DFT results

Calculations on NaCl-type caesium fluoride with revPBE+D3 yield a bulk modulus of 19 GPa. In the lab, it shows a bulk modulus of 25 GPa.

Calculations on perovskite YTiO3 (Pnma) with PET-OMat, Reuss's bound at 300 K, on a structure that the potential relaxed and DFT didn't yield a bulk modulus of 173 GPa. When it is measured, the bulk modulus is 163 GPa (GdFeO3-type perovskite, isothermal, from high-pressure compression).

Calculations on chalcopyrite copper thiogallate (I-42d) with optB86b-vdW yield a bulk modulus of 81 GPa. In the lab, it shows a bulk modulus of 96 GPa.

With PBE, we obtain for chalcopyrite silver gallium disulfide (I-42d) a bulk modulus of 61 GPa. Experiment gives it a bulk modulus of 60 GPa (give or take 8, by high-pressure x-ray diffraction).

With revPBE+D3, we obtain for L12 AuCu3 (Pm-3m) a bulk modulus of 178 GPa. In the lab, AuCu3 (Pm-3m) shows a bulk modulus of 152 GPa.

With PBE, we obtain for cubic perovskite rubidium calcium trifluoride a bulk modulus of 47 GPa. When it is measured, the bulk modulus is 50 GPa (295 K, high-pressure neutron powder diffraction).

Calculations on YAG (yttrium aluminium garnet) (Ia-3d) with RPBE yield a bulk modulus of 157 GPa. As measured, Y3Al5O12 (Ia-3d) has a bulk modulus of 185 GPa (single crystal, 295 K, from measured single-crystal elastic constants).

With PET-OMAD, Reuss's bound at 300 K, on a structure that the potential relaxed and DFT didn't, we obtain for Be4B (tetraberyllium boride) (P4/nmm) a bulk modulus of 122 GPa. Experimentally, Be4B (P4/nmm) has a bulk modulus of 123 GPa (298 K, adiabatic).